YIn<sub>2</sub>S<sub>3</sub> [P-3m1] / PET-OMat-S (machine-learned potential) / bulk modulus B<sub>0</sub>: 45 GPa
MgZnSb<sub>2</sub>O<sub>7</sub> [C2] / r2SCAN-L / CBM effective mass: 0.31 m0
ScNbO4 [F-43m] / DFT-r2SCAN (remark: without LO-TO splitting) / highest phonon wavenumber at q = 0 (without LO–TO splitting): 983 cm-1
MoO3 [P4/ncc] / MACE-MPA-0 (machine-learned potential) / maximum zone-centre vibrational frequency of the computational cell: 1015 cm-1
In2AlNAs2 [I-4m2] / PET-OMAD-S (machine-learned potential) / elastic stiffness constant C<sub>44</sub>: 44.26 GPa / Poisson's ratio (Voigt–Reuss–Hill average): 0.297 / empirically estimated Vickers hardness: 5.468 GPa / polycrystalline longitudinal elastic wave velocity v<sub>l</sub>: 4.838 km/s / v<sub>t</sub> (polycrystal): 2.598 km/s / Debye temperature Θ<sub>D</sub> from the average sound velocity: 309.7 K
SrCaSc<sub>4</sub>O<sub>8</sub> [F-43m], +2.25% equibiaxial strain in (110) / DFT-HSE06 / lowest Γ-point phonon frequency excluding acoustic modes (imaginary reported as negative): 150.2 cm-1
Ti<sub>2</sub>WAl [P4/mmm] / DFT-PBEsol / volume: 15.8 Å³ per atom
Sc<sub>2</sub>CH<sub>2</sub> [P-3m1], +1% equibiaxial strain in (0001) / DFT-r2SCAN / lattice constant a: 3.397 Å / lattice parameter c: 5.468 Å / density: 3.157 g/cm^3 / mean nearest-neighbour distance: 2.155 Å / smallest first-neighbour distance of scandium: 2.115 Å / longest Sc–X distance (X = first-shell neighbor): 2.315 Å
MgTe (magnesium telluride) [P4<sub>2</sub>/mnm], under an applied pressure of 1.5 GPa / DFT (LDA) / ⟨ε<sub>∞</sub>⟩: 5.441 / mean long-wavelength refractive index: 2.333 / birefringence (n<sub>e</sub> − n<sub>o</sub>): 0.002
In<sub>2</sub>Ga<sub>2</sub>Se<sub>3</sub>Te [Cm] / r2SCAN+D3(BJ) / lowest Γ-point phonon frequency excluding acoustic modes (imaginary reported as negative): 44.18 cm-1
pyroxene-type BiGaO<sub>3</sub>, uniaxially strained by +2.4% along [001], zero transverse strain / r2SCAN+D4 / calculated electronic band gap: 2.44 eV
PdZnSb2 [P-3m1] / HISS / volume: 21.4 Å³ per atom
Hf<sub>4</sub>SnPbAs<sub>6</sub> [I-42m], +0.8% equibiaxial strain in (100) / DFT-r2SCAN (remark: doubtful) / electronic density of states near the Fermi level (within about 0.4 eV): 0.391 states/eV per atom
Mg<sub>2</sub>CdZnSe<sub>2</sub>S<sub>2</sub> [C2] / DSH / calculated minimum direct energy gap: 3.685 eV
PbSnSeS [C2/m] / DFT-r2SCAN / density: 6.725 g/cm^3 / mean nearest-neighbour distance: 2.964 Å / lattice constant a: 14.09 Å / unit-cell edge length b: 4.240 Å / lattice parameter c: 7.335 Å / ∠(a, c) of the conventional cell: 99.92 degrees
LiZn2AlS4 [I-42m] / DFT-r2SCAN / heat of formation: -1.24 eV atom⁻¹
PdMgSn [F-43m] / MS-B86bl / volume: 21.0 Å³ per atom
Hf<sub>3</sub>Zn<sub>2</sub>Ga [P-3m1] / PET-OMat-S (machine-learned potential) (remark: without LO-TO splitting) / highest phonon wavenumber at q = 0 (without LO–TO splitting): 192 cm-1
Rb<sub>5</sub>CuO<sub>2</sub>Te [P4/mmm] / DFT-r2SCAN / lowest Γ-point phonon frequency excluding acoustic modes (imaginary reported as negative): 46.00 cm-1
BaVN<sub>3</sub> [Cmcm], under an applied pressure of 16 GPa / DFT-HSE06 (remark: without LO-TO splitting) / highest phonon wavenumber at q = 0 (without LO–TO splitting): 1312 cm-1
MnFeIn<sub>2</sub> [Fm-3m] / DFT-HSE06 / lowest Γ-point phonon frequency excluding acoustic modes (imaginary reported as negative): 102.2 cm-1
ordered NaBr<sub>0.25</sub>Cl<sub>0.75</sub> [Pm-3m] / DFT-r2SCAN / average κ<sub>L</sub> at 300 K: 3.188 W/m-K / average lattice thermal conductivity of the isotopically pure crystal at 300 K: 3.206 W/m-K
BaMgCuAs<sub>2</sub> [I-4m2] / DFT-HSE06 (remark: doubtful: it relaxed to a cell whose proportions differ from the given one's by over 8%) / bulk modulus B<sub>0</sub>: 52 GPa
BeZn<sub>4</sub>SSe<sub>4</sub> [R3m] / DFT-r2SCAN (remark: without LO-TO splitting) / highest phonon wavenumber at q = 0 (without LO–TO splitting): 527 cm-1
CaLaPd [I4mm] / DFT-PBEsol / volume: 28.3 Å³ per atom
FeB<sub>4</sub> (iron tetraboride) [Immm] / AM05 / volume: 7.1 Å³ per atom [expt.: FeB4 (Pnnm): volume 7.28 Å³/atom (diffraction)]
ordered NbSe<sub>0.75</sub>S<sub>1.25</sub> [Cm] / r2SCAN+D3(BJ) / average distance between Se and its 3 nearest neighbours: 2.599 Å / average distance between S and its 3 nearest neighbours: 2.473 Å
La2RuCuC [P4/mmm] / HISS / electronic density of states near the Fermi level (within about 0.2 eV): 0.392 states/eV per atom
Ge3N2 [R-3m] / DFT-HSE06 / volume: 12.6 Å³ per atom
ordered MgS<sub>0.8</sub>Te<sub>0.2</sub> [I-4m2], (001) plane strained biaxially by +2%, remaining dimensions unchanged / DFT-PBEsol / static ε<sub>r</sub>: 7.5
Rb<sub>2</sub>ZrClI<sub>3</sub>Br<sub>2</sub> [Cm] / DFT-r2SCAN / smallest first-neighbour distance of zirconium: 2.453 Å / longest Zr–X distance (X = first-shell neighbor): 2.900 Å
CaMg [Cmmm] / DFT (LDA) (remark: doubtful: the cell and its end members may not have kept one structure) / mixing energy relative to Mg and Ca in the P63/mmc structure: -105.7 meV atom⁻¹